Simulation summary

Formula & Symmetry & Case & Functional & Remark & Result & observed \\
\hline
orthorhombic WMoO$_6$ & Imma, #74 & - & PBEsol & - & E$_f$ -2.10 eV per atom & - \\
Al2GeSiO7 & Cm & - & LAK & doubtful: it includes the strain energy of another functional's geometry & E$_f$ -2.83 eV per atom & - \\
orthorhombic ordered Ba$_{0.5}$Sr$_{0.5}$HfO$_3$ & Cmmm, #65 & - & optB88-vdW & - & directionally averaged hole effective mass (harmonic mean) 1.248 m₀ & - \\
α′-Ag3In & Pm-3m & Cu substituting for Ag, 1 in 24 & r2SCAN & - & cell parameter a 4.172 angstrom; average distance from the impurity site to the 12 nearest atoms 2.906 angstrom; relative variation of the volume per atom -0.967 % & - \\
monoclinic BaN$_2$(010) slab & C2/c, #15 & 4.4-Å-thick slab & PBEsol & - & surface energy γ 0.71 J/m2 & - \\
orthorhombic HfTiO$_4$ & Pmmm, #47 & - & PBEsol & - & E$_f$ -3.31 eV per atom & HfTiO4 (orthorhombic alpha-PbO2 type, disordered, Pbcn): formation enthalpy -2034 kJ/mol (powder, 298 K, oxide-melt solution calorimetry with tabulated oxide enthalpies) \\
trigonal WTaSe$_2$Te$_2$ & P3m1, #156 & substitutional chlorine on the selenium site ($\mathrm{Cl_{Se}}$) (next to 3 W), 1 out of 8 & rev-vdW-DF2 & - & cell parameter a 3.484 angstrom; length of lattice vector c 13.33 angstrom; average distance from the impurity site to the 3 nearest atoms 2.524 angstrom; relative variation of the volume per atom -1.913 % & - \\
monoclinic Ag$_4$Pb$_2$SiGeS$_8$ & C2, #5 & - & r2SCAN & - & density of electronic states g(E) within roughly 0.4 eV on either side of the Fermi level 0.094 states/eV per atom & - \\